4H-SiC (P63mc) by HSE => calculated maximum gap around the Fermi energy 3.145 eV, calculated highest occupied to lowest unoccupied eigenvalue gap 3.145 eV [observed: band gap 3.26 eV (4H polytype)]
rhodium(110) surface, 5.3-Å-thick slab by GGA-PBEsol => nearest-neighbor distance averaged over all atoms 2.584 Å, slab thickness d between the centres of the outermost atoms 3.754 Å, minimum interatomic distance 2.584 Å
WSeS (P-3m1), sheet, 2 layers by LDA => electron affinity χ 4.53 eV
Ga2AlP3 (I-4m2), (100) surface, 5.8 Å film by HSE06@PBE => electron affinity χ 4.87 eV